Simulation summary

We ran PBEsol on Fe3O4 (F-43m) and found that its net magnetization is 1.22 μB/atom. Experimentally, Fe3O4 (magnetite) has a saturation moment per atom of 0.586 μB (saturation moment per formula unit, 0 K).

We ran WC on Li<sub>4</sub>Co<sub>3</sub>OF<sub>8</sub> (#8) (biaxial ε<sub>∥</sub> = +1%, (100) plane) and found that its net magnetization is 0.56 μB/atom.

We ran PBE on FePt2Ni (Pmmm) (-2.4% uniaxial strain along [001]) and found that its net magnetization is 1.04 μB/atom.

When monoclinic Cr<sub>3</sub>Se<sub>4</sub> (ε_[010] = +2%, uniaxial) is calculated with LDA, the net magnetization is 1.40 μB/atom.

When HfVO<sub>4</sub> (#65) (ε_[100] = -0.8%, uniaxial) is calculated with PBE, the net magnetization is 0.17 μB/atom.

When a free-standing 2D crystal of CuBr<sub>2</sub> (copper dibromide) is calculated with MS2, the net magnetization is 0.33 μB/atom.

When Co2PtNi9 (P4/mmm) is calculated with SCAN, the net magnetization is 0.91 μB/atom.

When CaHfFe<sub>4</sub> (#216) is calculated with rev-vdW-DF2, the net magnetization is 0.89 μB/atom.

We ran RPBE on BaCaFe<sub>2</sub>O<sub>6</sub> (#123) (magnetic ordering: ferromagnetic) and found that its net magnetization is 0.73 μB/atom.

When CoPd<sub>3</sub> (#123) (at 16 gigapascals) is calculated with LDA, the net magnetization is 0.68 μB/atom. Experimentally, CoPd3 (alloy, Fm-3m) at ambient pressure has a saturation moment per atom of 0.85 μB (magnetic induction).

We ran HSEsol on WVO4 (P-421m) and found that its net magnetization is 0.17 μB/atom.

When CsVOF<sub>3</sub> (#55) is calculated with PBE+U, the net magnetization is 0.17 μB/atom.

When AuMnP (#189) is calculated with PBEsol, the net magnetization is 1.12 μB/atom.

We ran PBEsol on CsCl-type CoFe and found that its net magnetization is 2.25 μB/atom. Experimentally, CoFe (Pm-3m) has a saturation moment per atom of 2.42 μB (magnetization).

We ran PBE+U on Gd<sub>4</sub>IrNi<sub>6</sub>Si<sub>6</sub> (#229) and found that its net magnetization is 1.73 μB/atom.

When K<sub>2</sub>Ni<sub>2</sub>Ta<sub>4</sub>O<sub>13</sub> (#12) is calculated with r2SCAN, the net magnetization is 0.19 μB/atom.

We ran PBE on As<sub>2</sub>TaOsO<sub>8</sub> (#82) (at the lattice parameters of Sb<sub>2</sub>TaOsO<sub>8</sub>) and found that its net magnetization is 0.07 μB/atom.

When NiI<sub>2</sub> (nickelous iodide) (#12) (ε_[100] = -1.6%, uniaxial) is calculated with PBE, the net magnetization is 0.00 μB/atom.

We ran PBEsol on CrTaC<sub>2</sub> (#123) and found that its net magnetization is 0.49 μB/atom.

We ran r2SCAN on CaNiSi<sub>2</sub>O<sub>6</sub> clinopyroxene (ε_[001] = +2%, uniaxial) and found that its net magnetization is 0.20 μB/atom.

When MnFeNi<sub>6</sub> (#65) (biaxial ε<sub>∥</sub> = +1.5%, (001) plane) is calculated with PBEsol, the net magnetization is 1.22 μB/atom.

We ran PBE on a sheet of VTe2 and found that its net magnetization is 0.33 μB/atom.

When BaAgCrF<sub>6</sub> (#163) is calculated with r2SCAN, the net magnetization is 0.33 μB/atom.

When NbTi<sub>3</sub>O<sub>8</sub> (#12) is calculated with revPBE (remark: doubtful: the run may have ended in a false, metastable or unconverged electronic or spin state), the net magnetization is 0.01 μB/atom.